## Tl4SnSe8 (R3m), -1.5% uniaxial strain along [0001]
DFT (r2SCAN) results
lattice parameter a: 8.193 Å
unit-cell edge length c: 19.60 Å
D_calc: 6.856 g/cc
average nearest-neighbor distance ⟨d_NN⟩: 2.704 Å
shortest Se–neighbor distance in the first coordination shell: 2.658 Å
d_max from Se to its first coordination shell: 2.937 Å

## tetragonal tungsten trioxide (P4/ncc), -1.5% uniaxial strain along [001]
DFT (PBEsol) results
remark: doubtful: the cell's symmetry or starting geometry may have kept it from a lower structure
lattice parameter a: 5.351 Å
unit-cell edge length c: 7.715 Å
D_calc: 6.971 g/cc
average nearest-neighbor distance ⟨d_NN⟩: 1.842 Å
average lateral strain: 0.258 %
measured: unstrained WO3 (P4/ncc): a = 5.288, c = 7.863 Å (diffraction); unstrained WO3 (monoclinic, P21/c): density 7.2 g/cm³

## Sr2YCo3O8 (I4/mcm)
PBE+U results
lattice parameter a: 5.460 Å
unit-cell edge length c: 23.19 Å

## Ti3Mo5 (P4/mmm), -2.4% biaxial strain in the (110) plane
DFT (r2SCAN) results
lattice parameter a: 3.153 Å
unit-cell edge length c: 12.40 Å
D_calc: 8.411 g/cc
average nearest-neighbor distance ⟨d_NN⟩: 2.634 Å
shortest Ti–neighbor distance in the first coordination shell: 2.648 Å
d_max from Ti to its first coordination shell: 3.153 Å